DFT results

With SevenNet-0 (machine-learned potential), we obtain for LiRuN (P63mc) (remark: without LO-TO splitting) a highest-frequency Γ mode without LO–TO splitting of 400 cm⁻¹.

With SevenNet-0 (machine-learned potential), we obtain for SnMg2SiO6 (R3) (remark: without LO-TO splitting) a highest-frequency Γ mode without LO–TO splitting of 675 cm⁻¹.

Calculations on Mg14SiPb (Amm2) with SevenNet-l3i5 (machine-learned potential) (remark: without LO-TO splitting) yield a highest-frequency Γ mode without LO–TO splitting of 224 cm⁻¹.

Calculations on TiZrMg2S6 (R3) (-2% uniaxial strain along [11-20]) with PET-OMAD-S (machine-learned potential) (remark: without LO-TO splitting) yield a highest-frequency Γ mode without LO–TO splitting of 355 cm⁻¹.

With PBEsol, we obtain for hexagonal vanadium diboride (+0.8% uniaxial strain along [1-100]) (remark: without LO-TO splitting) a highest-frequency Γ mode without LO–TO splitting of 935 cm⁻¹.

With PBEsol, we obtain for ZrHfSi2O8 (I-4m2) (at 3 GPa) (remark: without LO-TO splitting) a highest-frequency Γ mode without LO–TO splitting of 1018 cm⁻¹. In experiments on ZrHfSi2O8 (alloy, I41/amd) at ambient pressure, the highest zone-centre phonon is 1014 cm⁻¹ (Raman spectroscopy).

With Stillinger-Weber (force field), we obtain for a nanosheet of molybdenum ditelluride (MoTe2) (-2.4% biaxial strain in its plane) (remark: without LO-TO splitting) a highest-frequency Γ mode without LO–TO splitting of 329 cm⁻¹.

With r2SCAN, we obtain for Co2FeSi (Fm-3m) (remark: doubtful; without LO-TO splitting) a highest-frequency Γ mode without LO–TO splitting of 333 cm⁻¹.

Calculations on Cd6S3Se2Te (P3m1) with MACE-MPA-0 (machine-learned potential) (remark: without LO-TO splitting) yield a highest-frequency Γ mode without LO–TO splitting of 262 cm⁻¹.

Calculations on rock salt lithium iodide (at 1 GPa) with PBE (remark: without LO-TO splitting) yield a highest-frequency Γ mode without LO–TO splitting of 150 cm⁻¹. In the lab, LiI (Fm-3m) shows a highest zone-centre phonon of 144 cm⁻¹ (film, far-infrared transmission).

With SevenNet-0 (machine-learned potential), we obtain for Nb3Ta2C2N3 (Amm2) (remark: without LO-TO splitting) a highest-frequency Γ mode without LO–TO splitting of 597 cm⁻¹.

With r2SCAN, we obtain for cubic BaTiO3 (Pm-3m) (-1.6% uniaxial strain along [110]) (remark: without LO-TO splitting) a highest-frequency Γ mode without LO–TO splitting of 486 cm⁻¹. As measured, unstrained BaTiO3 (P4mm) has a highest zone-centre phonon of 515 cm⁻¹ (single crystal, Raman).

With PBEsol, we obtain for Pb3SnTeSe3 (Cm) (remark: without LO-TO splitting) a highest-frequency Γ mode without LO–TO splitting of 105 cm⁻¹.

With LDA, we obtain for ordered W0.5Mo0.5O3 (P4mm) (remark: without LO-TO splitting) a highest-frequency Γ mode without LO–TO splitting of 1039 cm⁻¹.

With PET-MAD-S 1.6 (machine-learned potential), we obtain for BiNb (I41md) (-1.6% biaxial strain in the (001) plane) (remark: without LO-TO splitting) a highest-frequency Γ mode without LO–TO splitting of 233 cm⁻¹.

Calculations on SnAs2Se2Te2 (R3m) with LDA (remark: without LO-TO splitting) yield a highest-frequency Γ mode without LO–TO splitting of 203 cm⁻¹.

With PBE, we obtain for silver iodide (AgI) (F-43m) (+3% biaxial strain in the (001) plane) (remark: without LO-TO splitting) a highest-frequency Γ mode without LO–TO splitting of 88 cm⁻¹. Experiment gives AgI (P63mc) a highest zone-centre phonon of 112 cm⁻¹ (nanostructure, Raman scattering).

With PET-OMat-S (machine-learned potential), we obtain for Lu2KRbS4 (C2/m) (remark: without LO-TO splitting) a highest-frequency Γ mode without LO–TO splitting of 273 cm⁻¹.

With PET-OMat-S (machine-learned potential), we obtain for HgAuNi6 (P-6m2) (remark: without LO-TO splitting) a highest-frequency Γ mode without LO–TO splitting of 243 cm⁻¹.

With r2SCAN, we obtain for rock salt barium telluride (Fm-3m) (remark: without LO-TO splitting) a highest-frequency Γ mode without LO–TO splitting of 94 cm⁻¹.

Calculations on WGe2 (I4/mmm) with r2SCAN (remark: without LO-TO splitting) yield a highest-frequency Γ mode without LO–TO splitting of 274 cm⁻¹.

With PET-MAD-S 1.6+D3(BJ) (machine-learned potential), we obtain for ordered GaTe0.25Se0.75 (P3m1) (-1% biaxial strain in the (0001) plane) (remark: without LO-TO splitting) a highest-frequency Γ mode without LO–TO splitting of 307 cm⁻¹.

Calculations on AlAgCu2 (P2/m) with EAM (force field) (remark: without LO-TO splitting) yield a highest-frequency Γ mode without LO–TO splitting of 300 cm⁻¹.

Calculations on AlGaNP (Cm) with MACE-MPA-0 (machine-learned potential) (remark: without LO-TO splitting) yield a highest-frequency Γ mode without LO–TO splitting of 614 cm⁻¹.